At the PBE level, N1 Ti1 shows a density of states within about 0.2 eV of the Fermi energy of 0.408 states/eV per atom and a mean Fermi velocity ⟨vF⟩ of 7.228 10⁵ m/s.
According to PBEsol, a (11-20)-oriented surface of rhombohedral Ag1 Co1 in R-3m, no. 166 (9.5 Å thin film) has a density of states within about 0.2 eV of the Fermi energy of 1.191 states/eV per atom, a DOS spin polarization near EF of -71.86 % and a maximum spin magnetic moment on a single atom of 1.888 Bohr magnetons.
According to PBEsol, a (111)-oriented surface of cubic Fe in Fm-3m, no. 225 (9.8 Å thin film) (remark: doubtful) has a density of states within about 0.2 eV of the Fermi energy of 1.786 states/eV per atom.
According to PBE, hexagonal Lu1 Te1 in P63/mmc, no. 194 has a density of states within about 0.2 eV of the Fermi energy of 0.785 states/eV per atom and a mean Fermi velocity ⟨vF⟩ of 4.063 10⁵ m/s.
According to LDA, a two-dimensional (2D) nanosheet of vulcanite (CuTe) (1L) has a density of states within about 0.2 eV of the Fermi energy of 0.312 states/eV per atom.
According to WC, a (0001)-oriented surface of hexagonal Co3 Nb1 in P63/mmc, no. 194 (8.3 Å thin film) has a density of states within about 0.2 eV of the Fermi energy of 1.768 states/eV per atom.
At the WC level, a (111) thin film of Pt3 Ti1 (thickness ~9 Å, Ni replacing the outermost Pt atoms) shows a density of states within about 0.2 eV of the Fermi energy of 0.614 states/eV per atom.
According to PBE, hexagonal ReB2 has a density of states within about 0.2 eV of the Fermi energy of 0.211 states/eV per atom.
According to AM05, orthorhombic Co1 Pt1 in Pmma, no. 51 has a density of states within about 0.2 eV of the Fermi energy of 1.037 states/eV per atom, a mean Fermi velocity ⟨vF⟩ of 3.143 10⁵ m/s, a DOS spin polarization near EF of -60.17 % and a maximum spin magnetic moment on a single atom of 1.861 Bohr magnetons. As measured, Co1 Pt1 (P4/mmm) has an ordered moment of 1.7 μB (for Co, on a powder).
At the PBE level, a (110)-oriented surface of tetragonal N2 Sr1 in I4/mmm, no. 139 (13.6 Å thin film) shows a density of states within about 0.2 eV of the Fermi energy of 0.570 states/eV per atom.
At the r²SCAN level, a (311)-oriented surface of cubic Co1 Cu2 in Fm-3m, no. 225 (8.2 Å thin film) shows a density of states within about 0.2 eV of the Fermi energy of 0.537 states/eV per atom, a DOS spin polarization near EF of -37.94 % and a maximum spin magnetic moment on a single atom of 1.966 Bohr magnetons.
According to RPBE, the (001) surface of ZrTa2Si6 in C222 (20.1 Å film) has a density of states within about 0.2 eV of the Fermi energy of 0.383 states/eV per atom.
According to PBE, rhombohedral C1 Ta2 in R-3m, no. 166 has a density of states within about 0.2 eV of the Fermi energy of 0.602 states/eV per atom and a mean Fermi velocity ⟨vF⟩ of 3.843 10⁵ m/s.
According to LDA, a (0001)-oriented surface of hexagonal ordered Sn0.5Ge0.5 in P-6m2, no. 187 (H-capped slab of thickness 21.6 Å) has a density of states within about 0.2 eV of the Fermi energy of 0.018 states/eV per atom and a surface formation energy with respect to the bulk and H2 molecules of 0.293 J/m².
At the LDA level, a two-dimensional (2D) nanosheet of orthorhombic C3 Si2 Sn1 in Imm2, no. 44 (number of layers: 2) shows a density of states within about 0.2 eV of the Fermi energy of 0.223 states/eV per atom.
At the LDA level, a (111)-oriented surface of antifluorite Ir2P (12.9 Å thin film) shows a density of states within about 0.2 eV of the Fermi energy of 0.437 states/eV per atom.
According to r²SCAN, a (110)-oriented surface of B2 FeAl (8.3 Å thin film) has a density of states within about 0.2 eV of the Fermi energy of 0.625 states/eV per atom, a DOS spin polarization near EF of -36.19 % and a maximum spin magnetic moment on a single atom of 2.554 Bohr magnetons.
According to r²SCAN, a (11-20)-oriented surface of rhombohedral ordered In0.5Ga0.5P in R-3m, no. 166 (5.6 Å thin film) has a density of states within about 0.2 eV of the Fermi energy of 0.664 states/eV per atom.
At the PBE level, a (0001) film of Ag (about 7 Å thick, with Cu for the outermost Ag) shows a density of states within about 0.2 eV of the Fermi energy of 0.359 states/eV per atom.
At the PBEsol level, a (11-20)-oriented surface of AlB2-type CrB2 (5.9 Å thin film) shows a density of states within about 0.2 eV of the Fermi energy of 0.412 states/eV per atom, a DOS spin polarization near EF of -11.51 % and a maximum spin magnetic moment on a single atom of 0.630 Bohr magnetons.
According to LDA, MgY2C2 in P-6m2 (remark: doubtful) has a density of states within about 0.2 eV of the Fermi energy of 0.141 states/eV per atom.
According to optB88-vdW, a (110)-oriented surface of cubic Ga2 Li1 Ru1 in Fm-3m, no. 225 (10.7 Å thin film) has a density of states within about 0.2 eV of the Fermi energy of 0.466 states/eV per atom.
According to PBEsol, a (001) thin film of Si2 Ti1 (thickness ~11 Å, Ni replacing the outermost Ti atoms) has a density of states within about 0.2 eV of the Fermi energy of 0.441 states/eV per atom.
At the rev-vdW-DF2 level, a two-dimensional (2D) nanosheet of tetragonal Br1 Fe2 P1 in P4mm, no. 99 (number of layers: 3) shows a density of states within about 0.2 eV of the Fermi energy of 0.697 states/eV per atom, a DOS spin polarization near EF of -21.44 % and a maximum spin magnetic moment on a single atom of 2.266 Bohr magnetons.
According to PBE+D3, a (001) thin film of Na1 Tl1 (thickness ~8 Å, Ag replacing the outermost Na atoms) has a density of states within about 0.2 eV of the Fermi energy of 0.700 states/eV per atom.
According to PBE+D3, a (100)-oriented surface of monoclinic Al4 Cu3 in C2/m, no. 12 (13.1 Å thin film) has a density of states within about 0.2 eV of the Fermi energy of 0.333 states/eV per atom.
According to LDA, a (11-20)-oriented surface of hexagonal Bi1 Pd1 in P63/mmc, no. 194 (8.5 Å thin film) (remark: doubtful) has a density of states within about 0.2 eV of the Fermi energy of 0.573 states/eV per atom.
According to LDA, a (001)-oriented surface of tetragonal Cd in I4/mmm, no. 139 (13.0 Å thin film) has a density of states within about 0.2 eV of the Fermi energy of 0.400 states/eV per atom.
According to r²SCAN, a (111)-oriented surface of L12 Fe3Ga in Pm-3m, no. 221 (4.2 Å thin film) has a density of states within about 0.2 eV of the Fermi energy of 0.785 states/eV per atom, a DOS spin polarization near EF of -57.06 % and a maximum spin magnetic moment on a single atom of 2.885 Bohr magnetons.
According to LDA, the (010) surface of MnP-type PtGe in Pnma (7.4 Å film) has a density of states within about 0.2 eV of the Fermi energy of 0.407 states/eV per atom.
According to LDA, a (100)-oriented surface of monoclinic Re1 Si4 V1 in C2/m, no. 12 (3.9 Å thin film) has a density of states within about 0.2 eV of the Fermi energy of 1.416 states/eV per atom.
According to PBEsol, a (11-20)-oriented surface of rhombohedral C1 N1 Ti2 in R-3m, no. 166 (6.0 Å thin film) has a density of states within about 0.2 eV of the Fermi energy of 0.551 states/eV per atom.